Calculated properties

1. Sn2S3Te [P3m1, #156], neutral S vacancy defect (Vac_S) (site 1 of 3), 24-atom supercell, elemental reference states: PET-OMAD-S (machine-learned potential) (remark: doubtful: it includes the strain energy of another functional's geometry) defect formation energy 1.62 eV
2. RuPtGeSi [P2_1, #4], (0 0 1) surface plane, 4.9 Å thick layer: DFT-r2SCAN nearest-neighbor distance averaged over all atoms 2.381 angstrom, film thickness (nucleus to nucleus) 4.054 angstrom, minimum distance between any two atoms 2.297 angstrom
3. GeSb2Se4 [R3m, #160], two-dimensional crystal, 1 layer thick: rev-vdW-DF2 (remark: doubtful) cleaving energy 0.35 J/m2
4. ScInN2 [R-3m, #166], neutral Sc vacancy defect (Vac_Sc), cell size N_atoms = 28: DFT (LDA) (remark: doubtful: the moment doesn't fit the electron count, so bands are partly filled on this k-mesh) total magnetic moment per cell 2.678 Bohr magnetons, largest atomic spin magnetic moment 0.272 Bohr magnetons
5. wurtzite CdS [P6_3mc, #186], (11-20) surface plane, 10.3 Å thick layer: DFT-PBE ionization potential (IP) 6.05 eV [lab value: CdS (P63mc): ionisation energy 7.21 eV]
6. Li2TaNbO6 [R3, #146]: DFT-PBEsol formation enthalpy -2.76 eV atom⁻¹
7. Cu2TlTe2 [I4/mmm, #139]: DFT-PBE a-axis length 4.027 angstrom, cell parameter along the c axis 15.68 angstrom [lab value: c = 15.21 Å (single crystal, single-crystal X-ray diffraction)]
8. SnBiSbTe4 [R3m], sheet, 1 layer: rev-vdW-DF2 formation enthalpy -0.14 eV atom⁻¹